Computed values

Q: What does PBE0 give for blythite (Mn5Si3O12)?
A: The volume is 10.3 Å^3/atom.
Measurements on it find a volume of 10.40 Å³/atom (diffraction).

Q: What does LDA give for V2CAs MAX phase?
A: The net spin moment is 0.00 μB/atom.

Task: estimate the r2SCANh result for L12 Mn3Ir (Pm-3m).
Answer: heat of formation -0.36 eV per atom

Task: estimate the PBE0 result for GaF3 (R-3c).
Answer: theoretical Eg^dir 8.29 eV
When it is measured, the band gap is 9.6 eV (rhombohedral).

Q: What does r2SCAN0 give for Ba5(BO3)3F (Pnma)?
A: The heat of formation is -3.18 eV per atom.

Task: estimate the GGA-PBEsol result for SnNb2O6 (C2/c).
Answer: heat of formation -2.43 eV per atom

Q: What does r²SCAN give for zinc-blende HgSe (F-43m)?
A: The heat of formation is -0.26 eV per atom.
Experiment gives it a formation enthalpy of -60 kJ/mol (α, 298.15 K, third-law evaluation, gas flow vapour pressure).

Q: What does rev-vdW-DF2 give for rock-salt YS?
A: The bulk elastic modulus is 100 GPa.
In the lab, it shows a bulk modulus of 93 GPa (powder, high-pressure energy-dispersive XRD).

Q: What does vdW-DF2 give for AlB2-type HoB2?
A: The heat of formation is -0.49 eV per atom.

Task: estimate the revPBE+D3 result for Cs2AgVS4 (Fddd).
Answer: volume 30.6 Å^3/atom
In the lab, it shows a volume of 30.87 Å³/atom (diffraction).

Q: What does GGA-PBE give for CdCl2-type NiCl2 (R-3m)?
A: The heat of formation is -0.68 eV per atom.
Experiment gives it a formation enthalpy of -75.5 kcal/mol (298 K).

Task: estimate the revPBE result for orthorhombic CuGeO3 (Pmma) (remark: it relaxed far from the starting structure).
Answer: optical permittivity ε_opt 4.02
In experiments on CuGeO3 (Pmma), the electronic permittivity is 3 (along y).